DFT results

compound  symmetry  case  functional  remark  result  measured
tetragonal CaTiO<sub>3</sub>  I4/mcm, no. 140  under uniaxial strain of +0.75% in the [110] direction  AM05  doubtful  effective mass of electrons 0.74 m₀  -
Rh<sub>5</sub>Ge  C2/m, no. 12  at p = 3 GPa  rSCAN  -  N(E) within ~0.2 eV of E<sub>F</sub> 1.109 states/eV per atom  -
YAl2BP4  Imm2  -  N12  doubtful: it includes the strain energy of another functional's geometry  ΔH<sub>f</sub> -0.09 eV atom⁻¹  -
L12 Mn3Ge  Pm-3m  -  r2SCAN  -  N(E) within ~0.2 eV of E<sub>F</sub> 0.620 states/eV per atom; average electron speed at the Fermi level 2.933 10⁵ m/s; spin polarization near E<sub>F</sub> -41.65 %; highest spin moment of any atom 3.195 μB  ordered moment = 0.87 μB (powder, for Mn, saturation magnetisation per Mn)